Computed values

Task: estimate the MACE-MPA-0 (machine-learned potential) result for Ba3Zr2O7 (I4/mmm).
Answer: formation energy -3.27 eV per atom

Task: estimate the PBEsol result for PdNi7 (Fm-3m, No. 225).
Answer: formation energy 0.04 eV per atom

Q: What does PBE give for B1 HfN ((001) biaxial strain, ε∥ = -2.4%, ε⊥ = 0)?
A: The density of states within about 0.2 eV of the Fermi level is 0.293 states/eV per atom, the mean Fermi velocity is 11.03 10⁵ m/s, the energy relative to the unstrained cell is 32.32 meV/atom and the mean in-plane stress, positive in tension is -19.70 GPa.

Task: estimate the LDA result for NiLiOS (P3m1, No. 156).
Answer: density of states within about 0.2 eV of the Fermi level 0.523 states/eV per atom and mean Fermi velocity 3.121 10⁵ m/s

Q: What does HSE06@PBE give for SnGeSSe (Pm, No. 6) (sheared by +1.5% between the [010] and [100] axes)?
A: The calculated band gap is 0.96 eV.

Task: estimate the SevenNet-0 (machine-learned potential) result for AlPO4 (I-4, No. 82).
Answer: lowest optical phonon at the zone centre (negative if imaginary) 106.2 cm⁻¹

Task: estimate the PET-OMAD-S (machine-learned potential) result for BiSe (P63/mmc) (remark: doubtful: it includes the strain energy of another functional's geometry).
Answer: energy relative to the P-3m1 structure 154.9 meV/atom

Q: What does GLLB-SC give for Ge3Si3N8 (P-6, No. 174)?
A: The mean electron effective mass is 0.35 electron masses.

Q: What does r2SCAN give for CsNSe (Amm2, No. 38)?
A: The formation energy is 0.20 eV per atom.

Q: What does PBEsol give for Sn2Ca2SrBa (Pmn21, No. 31) (sheared by +5.4% between the [001] and [100] axes)?
A: The energy relative to the unstrained cell is 8.176 meV/atom and the shear stress is 1.376 GPa.

Task: estimate the PBE result for TaSbO5 (Amm2, No. 38).
Answer: formation energy -1.86 eV per atom

Q: What does PBEsol give for a two-dimensional structure of Bi2PbSe4 (uniaxial strain εyy = +3%, y in-plane and ⊥ shortest lattice vector)?
A: The calculated smallest direct gap is 1.016 eV.

Task: estimate the r2SCAN result for VTiZr2Si4 (Pmm2, No. 25) (pressure: 12 GPa).
Answer: volume 15.0 Å³ per atom

Task: estimate the PBE result for CoPt2HfSi4 (Pm, No. 6) (same cell size and shape as TiPt2CoSi4).
Answer: density of states within about 0.2 eV of the Fermi level 0.353 states/eV per atom

Task: estimate the PBE result for TlCl (Fm-3m, No. 225).
Answer: lattice constant a 6.511 Å, density 5.771 g/cm³ and mean distance to the nearest neighbour 3.255 Å
Experiment gives it a density of 6.37 g/cm³ (NaCl structure). Experiment gives TlCl (Fm-3m) a = 6.3 Å (film).

Q: What does PBE+D3(BJ) give for SnZrSe4 (P2/m, No. 10)?
A: The lowest optical phonon at the zone centre (negative if imaginary) is 33.67 cm⁻¹.

Task: estimate the PBEsol result for CaSrTi2O6 (Fm-3m).
Answer: formation energy -3.24 eV per atom

Task: estimate the PBEsol result for ZrPtS4 (P2/m) (+1.6% biaxial strain in the (100) plane, other dimensions held).
Answer: calculated band gap 0.51 eV

Task: estimate the PBEsol result for TiPt6Si2 (P-6, No. 174).
Answer: volume 14.7 Å³ per atom

Task: estimate the PBEsol result for HfSiC2 (P63mc, No. 186) (-0.8% biaxial strain parallel to (0001)).
Answer: strain normal to the (0001) plane 0.728 %

Q: What does r2SCAN give for GaTh2 (I4/mcm, No. 140)?
A: The density is 10.66 g/cm³, the mean distance to the nearest neighbour is 3.104 Å, the lattice constant a is 7.539 Å, the lattice constant c is 5.852 Å and the mean distance from the Ga site to its 10 nearest neighbours is 3.140 Å.
Experiment gives it a = 7.481, c = 5.95 Å (diffraction).

Task: estimate the EAM (force field) result for CuAg (P3m1, No. 156) (-1.5% biaxial strain parallel to (11-20)).
Answer: energy relative to the unstrained cell 3.916 meV/atom and mean in-plane stress, positive in tension -2.701 GPa

Task: estimate the PET-OMat-S (machine-learned potential) result for PbCrO3 (Pm-3m) (remark: not the ground state).
Answer: shear modulus (Hill average) 44.59 GPa, Young's modulus (Hill average) 121.7 GPa, elastic constant C11 167.4 GPa, elastic constant C12 140.6 GPa, elastic constant C44 93.79 GPa and Poisson's ratio (Hill average) 0.364

Q: What does PET-MAD-S 1.6 (machine-learned potential) give for TiSiC2 (P3m1, No. 156)?
A: The elastic constant C44 is 74.01 GPa, the Poisson's ratio (Hill average) is 0.257, the longitudinal speed of sound in a polycrystal is 9.561 km/s, the transverse speed of sound in a polycrystal is 5.470 km/s and the elastic Debye temperature is 798.8 K.

Task: estimate the PBEsol result for Al2CuCo (P4/mmm, No. 123).
Answer: density of states within about 0.2 eV of the Fermi level 0.484 states/eV per atom and mean Fermi velocity 4.419 10⁵ m/s

Task: estimate the PBEsol result for AlInMg3O6 (R3m, No. 160) (pressure: 10 GPa).
Answer: calculated band gap 1.52 eV

Q: What does PBE give for Li9Ge4 (P63/mmc)?
A: The lattice constant a is 4.475 Å, the lattice constant c is 23.79 Å, the density is 2.841 g/cm³ and the mean distance to the nearest neighbour is 2.604 Å.
Experimentally, Li9Ge4 (Cmcm) has a density of 2.62 g/cm³ (directly measured, not X-ray density).

Q: What does EAM (force field) give for Ni4PtPdFe2 (Pmm2, No. 25)?
A: The bulk modulus is 168 GPa.

Q: What does PET-MAD-S 1.6 (machine-learned potential) give for NiAs-type SnAu (uniaxially strained by -2% along [11-20])?
A: The energy relative to the unstrained cell is 1.635 meV/atom and the uniaxial stress, positive in tension is -1.037 GPa.

Q: What does LDA (VWN) give for Al2CuNi (P4mm, No. 99) (same cell size and shape as PtCuAl2)?
A: The calculated band gap is 0.00 eV.

Task: estimate the WC result for Ag3BO3 (R32, No. 155).
Answer: formation energy -0.94 eV per atom

Task: estimate the rVV10 result for Mo3ZrTe8 (Pm, No. 6) (uniaxially strained by -1.2% along [001]).
Answer: lattice constant a 6.660 Å, lattice constant b 3.597 Å, lattice constant c 13.58 Å, density 7.159 g/cm³, mean distance to the nearest neighbour 2.801 Å and shortest distance from Mo to its first shell of neighbours 2.741 Å